compound  symmetry  system  experimental value  functional  remark  result
Cd2CoSn  P63/mmc  -  -  SevenNet-l3i5 (machine-learned potential)  without LO-TO splitting  highest Γ-point phonon frequency 180 cm-1
rhombohedral OsNiF6  R-3, no. 148  -  -  TPSS  -  calculated E_gap 0.00 eV
trigonal V2MoS2Se4  P3m1, no. 156  -  -  vdW-DF-cx  -  D(E) averaged from about 0.2 eV below to about 0.2 eV above EF 0.236 states/eV per atom; spin polarization P close to the Fermi level -27.50 %; largest local spin magnetic moment μ_spin 1.000 Bohr magnetons
tetragonal URh2Ge2  I4/mmm, no. 139  +2.4% axial strain in the [100] direction  unstrained URh2Ge2 (phase not stated): band gap 0 eV (a metal, no gap)  DFT-HSE06  -  calculated E_gap 0.00 eV
Nb4CdC2As  P-6m2  -  -  PET-OMAD-S (machine-learned potential)  -  mean atomic volume 14.8 Å³/atom
orthorhombic LaRuC2  Cmcm, no. 63  [001]–[100] shear strain: +4.5%  -  PBEsol+DMFT  -  largest lasting magnetic moment of any d shell in the paramagnetic regime 0.129 Bohr magnetons; largest unscreened (instantaneous) d-shell local moment 1.511 Bohr magnetons; quasiparticle mass enhancement 1/Z 1.081
triclinic C4N5S3  P-1, no. 2  uniaxially strained by +2% along [010], zero transverse strain  -  HSE12  -  calculated E_gap 0.00 eV
trigonal Pb3Ag2Zn2P4  P-3m1, no. 164  -  -  TPSS  -  D(E) averaged from about 0.4 eV below to about 0.4 eV above EF 0.174 states/eV per atom
trigonal Ge2Bi2S5  P-3m1, no. 164  -1.2% biaxial strain parallel to (0001)  -  rev-vdW-DF2  -  median energy of optical excitations 2.625 eV; elastic strain energy 2.415 meV per atom; mean in-plane normal stress in the tension-positive convention -1.300 GPa
ErCu2As2  P-3m1  -  -  DFT-HSE06  -  magnetization M 0.58 μB/atom
triclinic InGaB2As4  P1, no. 1  +1.5% biaxial strain parallel to (001)  -  SevenNet-0+D3(BJ) (machine-learned potential)  -  elastic strain energy 1.767 meV per atom; mean in-plane normal stress in the tension-positive convention 1.007 GPa
orthorhombic Ti2TaAl3  Cmmm, no. 65  -2.4% axial strain in the [100] direction  -  DFT-r2SCAN  -  distance from Ta to its farthest first-shell neighbor 2.880 Å; mean transverse strain ε_trans 0.915 %
monoclinic C4S6  P2_1/c, no. 14  at p = 3 GPa  -  rVV10  -  mean atomic volume 16.5 Å³/atom
monoclinic Fe9Ge  C2/m, no. 12  ferromagnetic configuration  -  DFT-r2SCAN  -  D(E) averaged from about 0.2 eV below to about 0.2 eV above EF 0.393 states/eV per atom; spin polarization P close to the Fermi level -7.59 %; largest local spin magnetic moment μ_spin 2.590 Bohr magnetons
fluorite-type magnesium fluoride  -  -  MgF2 (P42/mnm): shear modulus 53.9 GPa, Young's modulus 139 GPa  rVV10  -  Hill shear modulus 37.33 GPa; modulus of elasticity (Hill average) 100.8 GPa; elastic constant C11 279.2 GPa; elastic constant C12 29.44 GPa; elastic constant C44 11.38 GPa
orthorhombic WMo3S2Te6  Imm2, no. 44  +1.5% biaxial strain parallel to (010), zero out-of-plane strain  -  r2SCAN+rVV10  -  ⟨dNN⟩ 2.629 Å; shortest Mo nearest-neighbour distance 2.443 Å; distance from Mo to its farthest first-shell neighbor 2.751 Å
rhombohedral KAgCl3  R-3c, no. 167  -0.8% biaxial strain parallel to (0001)  -  DFT-HSE06  doubtful: the run may have ended in a false, metastable or unconverged electronic or spin state  D(E) averaged from about 0.2 eV below to about 0.2 eV above EF 0.220 states/eV per atom
infinite-layer GdNiO2  -  at p = 4 GPa  -  PBEsol+DMFT  -  largest lasting magnetic moment of any d shell in the paramagnetic regime 0.704 Bohr magnetons; largest unscreened (instantaneous) d-shell local moment 1.075 Bohr magnetons; quasiparticle mass enhancement 1/Z 7.968
rhombohedral NaNCO  R3m, no. 160  -  volume 13.93 Å³/atom (diffraction)  DFT-PBEsol  -  mean atomic volume 14.2 Å³/atom
RuBi2O6  C2/m  -0.8% biaxial strain in the (100) plane  -  SevenNet-0 (machine-learned potential)  -  elastic strain energy 1.005 meV per atom; mean in-plane normal stress in the tension-positive convention -1.458 GPa
tetragonal Ga2Al4P3Sb3  P-4m2, no. 115  -3.6% biaxial strain parallel to (001), zero out-of-plane strain  -  TASK  -  hole effective mass (harmonic mean over directions) 0.244 m0
cubic W3Ni  Pm-3n, no. 223  cell parameters taken from Cr3Ni  -  AM05  -  D(E) averaged from about 0.2 eV below to about 0.2 eV above EF 0.655 states/eV per atom; largest local spin magnetic moment μ_spin 0.000 Bohr magnetons
Ca3CdO4  R-3m  -  -  DFT-r2SCAN  -  electron effective mass m* 0.57 m0
rhombohedral Sr2OsBiO6  R-3, no. 148  cell parameters taken from Ba2OsBiO6  -  DFT-HSE06  -  largest local spin magnetic moment μ_spin 2.256 Bohr magnetons
orthorhombic CoNiCu3  Imm2, no. 44  [001]–[010] shear strain: +5.4%  -  PBEsol+DMFT  -  largest lasting magnetic moment of any d shell in the paramagnetic regime 1.210 Bohr magnetons; largest unscreened (instantaneous) d-shell local moment 1.675 Bohr magnetons; quasiparticle mass enhancement 1/Z 3.183
trigonal HgMg3S3Te  P3m1, no. 156  -  -  DFT-HSE06  -  calculated minimum direct band gap 0.958 eV
rhombohedral Ba2LaRuO6  R-3, no. 148  +2% axial strain in the [0001] direction  unstrained Ba2LaRuO6 (P-1): ordered moment 1.96 μB (powder, for Ru, neutron diffraction)  MGGAC  -  largest local spin magnetic moment μ_spin 2.243 Bohr magnetons
trigonal Cd2Mg4Se3Te3  P3m1, no. 156  -  -  PET-OMat-S (machine-learned potential)  -  bulk elastic modulus 39 GPa
Pt2RhAl3  P4/mmm  -  -  PET-OMAD-S (machine-learned potential)  -  mean atomic volume 13.9 Å³/atom
orthorhombic Tl3NbP2Cl2  Fmm2, no. 42  -  -  SevenNet-0 (machine-learned potential)  doubtful: it includes the strain energy of another functional's geometry  ΔEf -0.42 eV/atom
Ga5BP4Sb2  P3m1  -  -  PET-OMAD-S (machine-learned potential)  without LO-TO splitting  highest Γ-point phonon frequency 559 cm-1
hexagonal FeCoPt  P6_3/mmc, no. 194  at p = 6 GPa  -  DFT (LDA)  -  mean atomic volume 11.8 Å³/atom